First-principles data

crystal & space group & case & experiment & method & volume [Å³/atom] \\
\hline
C16H6S6 & C2/c & - & volume 12.73 Å³/atom (160 K, diffraction) & r2SCAN+D3(BJ) & 12.6 \\
rhombohedral Co$_2$Cu$_2$Ni$_3$ & R3m, No. 160 & - & - & EAM (force field) & 11.2 \\
monoclinic ScCrW$_4$ & Cm, No. 8 & 6 GPa & - & GGA-PBEsol & 15.1 \\
hexagonal Sc$_2$BiSb & P$\bar{6}$m2, No. 187 & - & - & r²SCAN & 26.6 \\
rhombohedral lanthanum cobaltite & - & - & LaCoO3 (Pm-3m): volume 11.15 Å³/atom (diffraction) & MACE-MPA-0 (machine-learned potential) & 12.0 \\
monoclinic Ta$_2$Ru & C2/m, No. 12 & uniaxial [100] strain of +1.2% & - & PET-OMat-S (machine-learned potential) & 16.9 \\
FrCsPtH2 & I4mm & - & - & HSE & 27.8 \\
NiCuIn2 & P-6m2 & - & - & r²SCAN & 16.8 \\